* rhombohedral thallium iodate (R3m, #160): r²SCAN C11 55.4 GPa, C12 24.3 GPa, C13 18.2 GPa, C33 30.0 GPa, C44 16.3 GPa, C14 2.4 GPa
* gamma-indium(II) selenide: r2SCAN+rVV10 and r2SCAN C11 71.6 GPa, C12 23.8 GPa, C13 12.8 GPa, C33 32.4 GPa, C44 10.1 GPa, C14 3.0 GPa [experiment: C33 = 36 GPa]
* Zn3WN4 (Pmn21): r²SCAN C44 59.3 GPa, C55 61.6 GPa, C66 63.9 GPa
* tetragonal Pt4TiZr2Sb4 (I-42m, #121): r²SCAN C11 183 GPa, C12 99.5 GPa, C13 97.3 GPa, C33 188 GPa, C44 58.1 GPa, C66 65.3 GPa